Calculations on Ga2AlP2Sb (space group P3m1) with PBEsol yield a calculated density of 4.236 g/cm^3, a nearest-neighbor distance averaged over all atoms of 2.401 Å, a unit-cell parameter a of 4.006 Å, a length of lattice vector c of 9.875 Å and a mean bond length between the Sb site and its 4 nearest neighbours of 2.573 Å. With PBEsol, we obtain for HfGeSi2O8 (space group P3m1) a hole effective mass (harmonic mean over directions) of 1.737 m_0. With revPBE, we obtain for VTa2NbO8 (space group Cmmm) (-3% biaxial strain in the (010) plane) a magnetic moment per atom of 0.24 μ_B/atom. With PBE+D3, we obtain for orthorhombic silicon disulfide (space group Ibam, #72) (-2.25% [010] uniaxial strain) a volume of 24.5 Å^3/atom. Measurements on unstrained SiS2 (Ibam) find a volume of 24.65 Å³/atom (diffraction). Calculations on tin tungsten oxide (SnWO₅) (space group Pmn2₁, #31) with PBE yield an electron effective mass m* of 0.66 m_0. With PBEsol, we obtain for intermetallic Fe₂CoNi (space group Pmmm, #47) (+1% [010] uniaxial strain, lateral dimensions fixed) a nearest-neighbor distance averaged over all atoms of 2.486 Å, a shortest center-to-vertex distance in the Co coordination polyhedron of 2.486 Å and a maximum first-shell bond length around cobalt of 2.503 Å. Calculations on GaB₅N₃P₃ (space group P3m1, #156) (at 4.5 GPa) with r2SCAN+rVV10 yield a near-Fermi-level density of states (DOS, window half-width ≈ 0.4 eV) of 0.094 states/eV per atom. With r²SCAN, we obtain for rubidium niobium oxide (Rb₃NbO₈) (space group I-42m, #121) (cell parameters taken from K₃NbO₈) (remark: doubtful) a hole effective mass (harmonic mean over directions) of 3.522 m_0.